In the lab, Ru2Si2U (I4/mmm) shows a volume of 16.37 Å³/atom (diffraction). According to r²SCAN+D4, Ru2Si2U (I4/mmm, No. 139) has a volume of 16 Å³ per atom. In experiments on CoSb3 (Im-3), the volume is 23.05 Å³/atom (diffraction). At the PBEsol level, CoSb3 skutterudite shows a volume of 23 Å³ per atom. Experimentally, Cl2Zr (R3m) has a volume of 21.33 Å³/atom (diffraction). At the HSE06 level, 3R-Cl2Zr shows a volume of 25 Å³ per atom. Experimentally, Ru (P63/mmc) has a volume of 13.55 Å³/atom (diffraction). According to BEEF-vdW, hcp Ru has a volume of 14 Å³ per atom. In experiments on Tb (P63/mmc), the volume is 31.97 Å³/atom (diffraction). According to PBEsol, hcp Tb (P63/mmc) has a volume of 30 Å³ per atom. Measurements on BP (F-43m) find a volume of 11.77 Å³/atom (diffraction). According to B3LYP, zinc-blende BP (F-43m) has a volume of 12 Å³ per atom. At the MACE-MPA-0 (a learned potential that was trained on PBE), at its own relaxed structure and not DFT's level, Heusler Rh2MnGe (Fm-3m) shows a volume of 14 Å³ per atom. As measured, Ge3O11Pb5 (P3) has a volume of 16.76 Å³/atom (diffraction). At the PBEsol level, Ge3O11Pb5 (P3, No. 143) shows a volume of 17 Å³ per atom. In the lab, Tl2CeP2S7 (P21/c) shows a volume of 25.06 Å³/atom (175 K, diffraction). According to vdW-DF2, Tl2CeP2S7 (P21/c) has a volume of 29 Å³ per atom. In the lab, O29W10 (P2/m) shows a volume of 13.67 Å³/atom (diffraction). According to PBE, Magnéli phase O29W10 has a volume of 14 Å³ per atom. Experimentally, Cs2W3O9(TeO3) (P63) has a volume of 16.03 Å³/atom (296 K, diffraction). At the rVV10 level, Cs2W3O9(TeO3) (P63) shows a volume of 16 Å³ per atom. Experimentally, FeGdO3 (Pnma) has a volume of 11.50 Å³/atom (diffraction). According to AM05, orthorhombic FeGdO3 has a volume of 11 Å³ per atom. In experiments on BaHgS2 (Pmc21), the volume is 27.86 Å³/atom (296 K, diffraction). According to AM05, BaHgS2 (Pmc21, No. 26) has a volume of 28 Å³ per atom. Measurements on In2S6Zn3 (P3m1) find a volume of 22.29 Å³/atom (diffraction). At the PBEsol level, In2S6Zn3 (P3m1, No. 156) shows a volume of 21 Å³ per atom. In the lab, As2S3 (P21/c) shows a volume of 23.14 Å³/atom (diffraction). According to BEEF-vdW, orpiment (As2S3) (P21/c) has a volume of 29 Å³ per atom. In the lab, BaMnO3 (P63/mmc) shows a volume of 13.54 Å³/atom (diffraction). According to r²SCAN+D3, BaMnO3 (P63mc, No. 186) has a volume of 13 Å³ per atom.